{"formula": "Th2VS5", "sg": "Pbam", "xc": "DFT (r2SCAN)", "remark": "the magnetic order is undecided", "magnetization M [μB/atom]": 0.0}
{"formula": "LiBO2", "sg": "Cmc21", "xc": "r2SCAN+rVV10", "E_f [eV per atom]": -2.6, "measured": "LiBO2 (P21/c): formation enthalpy -1019.2 kJ/mol (298.15 K)"}
{"formula": "Co₄LuMn", "sg": "P6₃mc", "xc": "DFT (r2SCAN)", "magnetization M [μB/atom]": 1.7}
{"formula": "Cs4Mn3V4O15", "sg": "R3", "xc": "r2SCAN+U", "mean atomic volume [Å³/atom]": 19}
{"formula": "CuLi₂Sn", "sg": "F-43m", "xc": "DFT (r2SCAN)", "mean atomic volume [Å³/atom]": 15, "measured": "volume 15.49 Å³/atom (diffraction)"}
{"formula": "MnClF", "sg": "Pmn21", "xc": "r2SCAN+U", "largest altermagnetic splitting between spin-up and spin-down bands [eV]": 0.29, "mean altermagnetic spin-splitting energy ⟨ΔE⟩ [eV]": 0.060, "energy gain of the most stable altermagnetic configuration over the lowest non-altermagnetic one [meV per magnetic atom]": 4.0}
{"formula": "B₃Ca₄LaO₁₀", "sg": "Cm", "xc": "DFT (r2SCAN)", "E_f [eV per atom]": -3.2}
{"formula": "VRe2O8", "sg": "P-3m1", "xc": "hybrid DFT (HSE06)", "calculated minimum direct energy gap [eV]": 1.74}
{"formula": "AlO₄P", "sg": "Cc", "xc": "DFT (r2SCAN)", "mean atomic volume [Å³/atom]": 16, "measured": "AlO4P (P3221): volume 12.88 Å³/atom (298 K, diffraction)"}
{"formula": "B₅BeSc₂", "sg": "R-3m", "xc": "DFT (PBE)", "elastic shear modulus [GPa]": 190, "Young modulus [GPa]": 427}
{"formula": "Cl₆CrLi₃", "sg": "C2/m", "xc": "r2SCAN+U", "calculated E_gap [eV]": 2.4}
{"formula": "(C₂H₆SBr)₂(TeBr₆)", "sg": "P2₁/c", "xc": "r2SCAN+D4", "E_f [eV per atom]": -0.2}
{"formula": "LaRbTe₃Zn", "sg": "Cmcm", "xc": "r2SCAN+rVV10", "magnetization M [μB/atom]": 0.0}
{"formula": "LaRh3Ga2", "sg": "P6/mmm", "xc": "DFT (r2SCAN)", "calculated density [g cm⁻³]": 9.29, "decomposition energy (negative if stable) [meV per atom]": -70, "E_coh [eV per atom]": 5.19, "electronic density of states at the Fermi level N(EF) [per eV per atom]": 0.53}
{"formula": "HgFe(SCN)4", "sg": "I-4", "xc": "DFT (r2SCAN)", "E_f [eV per atom]": 0.1}
{"formula": "SnBr2", "sg": "Pnma", "xc": "r2SCAN+rVV10", "E_f [eV per atom]": -0.8, "measured": "formation enthalpy -62.15 kcal/mol, or -0.8984 eV/atom (298 K)"}
{"formula": "B₂BaO₄", "sg": "P2₁/c", "xc": "DD-r2SCANH with spin-orbit coupling", "calculated E_gap [eV]": 9.1, "measured": "B2BaO4 (β, R3c): band gap 6.43 eV (single crystal, 298 K, direct)"}
{"formula": "F₅MnNSr₂", "sg": "C2/m", "xc": "r2SCAN+U", "magnetization M [μB/atom]": 0.0}
{"formula": "FeMoO₅", "sg": "Cm", "xc": "DFT (r2SCAN)", "calculated density [g cm⁻³]": 2.92, "decomposition energy (negative if stable) [meV per atom]": 168, "E_coh [eV per atom]": 5.12}
{"formula": "BNi₃Si₂Ti₃", "sg": "P-62m", "xc": "DFT (PBE)", "mean atomic volume [Å³/atom]": 12}
{"formula": "FePTh", "sg": "I4₁md", "xc": "DFT (r2SCAN)", "remark": "the magnetic order is undecided", "maximum magnetic moment on an individual atom [μB]": 1.91, "saturation magnetization [T]": 0.00, "absolute value of the spin polarization at EF [%]": 0.0, "min(E_non-FM) − EFM [meV per magnetic atom]": -3.3}
{"formula": "HoCuS2", "sg": "Pnma", "xc": "DFT (r2SCAN)", "E_f [eV per atom]": -1.6}
{"formula": "Br₄FNb", "sg": "I-4", "xc": "vdW-DF-cx", "mean atomic volume [Å³/atom]": 30}
{"formula": "Ca3ZnMnO6", "sg": "R-3c", "xc": "r2SCAN+U", "calculated density [g cm⁻³]": 4.40, "decomposition energy (negative if stable) [meV per atom]": -4}
{"formula": "BaC₂MnO₆", "sg": "R-3m", "xc": "r2SCAN+U", "maximum magnetic moment on an individual atom [μB]": 4.26, "saturation magnetization [T]": 0.00, "min(E_non-FM) − EFM [meV per magnetic atom]": -11}
{"formula": "LaNiO₆RuSr", "sg": "R3", "xc": "r2SCAN+U", "E_f [eV per atom]": -2.4}
{"formula": "LiS·H₂O", "sg": "Immm", "xc": "DFT (r2SCAN)", "mean atomic volume [Å³/atom]": 16}
{"formula": "Br₂In₂SrTe₂", "sg": "P3m1", "xc": "r2SCAN+rVV10", "E_f [eV per atom]": -1.3}
{"formula": "Br₉N₂Rb₃", "sg": "P4/mmm", "xc": "hybrid DFT (HSE06)", "calculated minimum direct energy gap [eV]": 2.59}
{"formula": "Fe4CrO8", "sg": "Cm", "xc": "r2SCAN+U", "magnetization M [μB/atom]": 0.0}
{"formula": "Br₆CuK₂Rh", "sg": "Fm-3m", "xc": "r2SCAN+rVV10", "calculated density [g cm⁻³]": 4.55, "decomposition energy (negative if stable) [meV per atom]": 47, "E_coh [eV per atom]": 3.11}
{"formula": "Li3Fe5S8", "sg": "P-4", "xc": "DFT (r2SCAN)", "mean atomic volume [Å³/atom]": 19}